DFT results

formula  space group  case  theory  remark  volume [Å^3/atom]  observed
AlGa2PAs2  P3m1  (0001) biaxial strain, ε = +1%  GFN1-xTB (tight binding)  -  23.1  -
ordered Ta0.5Nb0.5P  Imm2  +1.5% [010] uniaxial strain  LDA  -  15.4  -
FeAuTe2  Cm  -  SevenNet-0 (machine-learned potential)  doubtful  28.7  -
SnCs2I6 double perovskite  -  -  PET-OMat-S (machine-learned potential)  -  48.7  volume = 43.67 Å³/atom (293 K, diffraction)
D023 Al3Hf  I4/mmm  (110) biaxial strain, ε = +2%  r²SCAN  -  17.4  -
Ta2O5  Pmm2  -2% biaxial strain in the (001) plane  PET-OMAD-S+D3(BJ) (machine-learned potential)  -  11.9  unstrained Ta2O5 (Pmmm): volume = 12.73 Å³/atom (diffraction)
GaInO3  C2/m  -  SevenNet-l3i5 (machine-learned potential)  -  12.0  GaInO3 (P63/mmc): volume = 11.42 Å³/atom (diffraction)
Ir3Hf  Pm-3m  -  PBE  -  15.6  volume = 15.13 Å³/atom (diffraction)